LaAgAs2 (Pbcm): calculated and measured properties

Band gap. In the lab it is 0 eV (a metal, no gap). Calculations give 0.00 eV with r2SCAN and 0.00 eV with HSE06.